crystal & symmetry & case & theory & remark & calculated E_gap [eV] & experiment \\
\hline
tetragonal Ag₃AuSc₂ & P4mm & - & AM05 & - & 0.00 & - \\
CoCuPt8 & Cmmm & - & WC & - & 0.00 & - \\
monoclinic HfSe₃ (hafnium triselenide) & P2₁/m & -0.5% isotropic strain within the (001) plane & r²SCAN+rVV10 & - & 0.44 & unstrained HfSe3 (P21/m): band gap 1.02 eV \\
rhombohedral AlBGa₃P₅ & R3m & - & HISS+SOC & - & 1.98 & - \\
tetragonal AsB₂P & P4̄m2 & [100]–[001] shear strain: +3% & r²SCAN & - & 1.09 & - \\
trigonal Mo₃Se₄Te₄W & P3m1 & [11̄00]–[112̄0] shear strain: +3.38% & HSE06+D3(BJ) & - & 0.56 & - \\
stannite copper cadmium tin selenide & - & +4.5% axial strain along [001] at fixed cross-section & HSEsol & - & 0.58 & unstrained Cu2CdSnSe4 (I-42m): band gap 0.96 eV \\
BeZnSe2 & P3m1 & - & HSE06 & - & 3.38 & - \\
rhombohedral Cu₂GeSr & R3̄m & cell parameters taken from SrCu₂Sn & HSE06 & - & 0.00 & - \\
zircon-type scandium vanadate & I4₁/amd & - & GLLB-SC & - & 4.68 & optical gap 3.49 eV (77 K, lowest band of the luminescence excitation spectrum) \\
orthorhombic AgCu₂PS₄ & Pmn2₁ & - & PBEsol & - & 1.08 & - \\
Ta3AlC2 & P63/mmc & +1.5% uniaxial strain along [0001], other dimensions held & LDA & - & 0.00 & - \\
rhombohedral La₂MgO₆Sn & R3̄ & - & SOGGA & - & 4.23 & - \\
hexagonal NiSbZr & P6₃mc & cell parameters taken from TiNiSb & r²SCAN+rVV10 & - & 0.00 & - \\
rock-salt lithium fluoride & - & +1.6% isotropic strain within the (110) plane & HSE06 & - & 11.19 & unstrained LiF (NaCl structure, Fm-3m): band gap 13.6 eV \\
ZnN2 & C2/m & - & HSE06 & - & 0.00 & - \\
orthorhombic Mo₈NbTa & Cmmm & -1% isotropic strain within the (001) plane & r²SCAN & - & 0.00 & - \\
tetragonal PbO₂ (lead dioxide) & I4/m & -3% [110] uniaxial strain & HSE06 & - & 1.51 & unstrained PbO2 (β, P42/mnm): optical gap 1.7 eV \\
orthorhombic LaS₂ (lanthanum disulfide) & Immm & - & HISS+SOC & - & 2.82 & - \\
trigonal CaClNSr & P3̄m1 & - & PBE0 & - & 3.90 & - \\
rock-salt SrO & Fm-3m & - & r²SCAN & - & 3.74 & band gap 5.7 eV \\
orthorhombic N₄YZr₃ & Cmmm & - & HSE06 & - & 0.00 & - \\
double perovskite Ba₂ErO₆Ta & - & - & HSE06 & doubtful: the run may have ended in a false, metastable or unconverged electronic or spin state & 0.00 & - \\
cubic Nb₃W & Pm3̄n & [001]–[110] shear strain: +3.38% & r²SCAN & - & 0.00 & - \\
CdO & I4/m & - & HSE06 & - & 1.59 & CdO (phase not stated): band gap 0.84 eV (indirect) \\
orthorhombic AlO₄W & Cmmm & - & HSE06 & doubtful & 0.80 & - \\
tetragonal Pt₂SiSnTi₂ & P4̄m2 & cell parameters taken from Ti₂Pt₂GeSi & HSE06 & - & 1.61 & - \\
Mg2Si & Fm-3m & - & HSE06 & - & 0.56 & band gap 0.77 eV (extrapolated to 0 K) \\
NaZnSeH & R-3m & -0.75% biaxial strain in the (11-20) plane & M06-SX & - & 3.67 & - \\
B2 RhTi & Pm3̄m & - & HSE06 & - & 0.00 & RhTi (phase not stated): band gap 0 eV (a metal, no gap) \\
tetragonal AlAu₂Zn & P4/mmm & cell parameters taken from MgAu₂Al & HSE06 & - & 0.00 & - \\
orthorhombic KTaO₃ (potassium tantalate) & Cmmm & - & r²SCAN & - & 2.64 & KTaO3 (perovskite, cubic, Pm-3m): band gap 3.65 eV (77 K, second of two analyses, Faraday effect) \\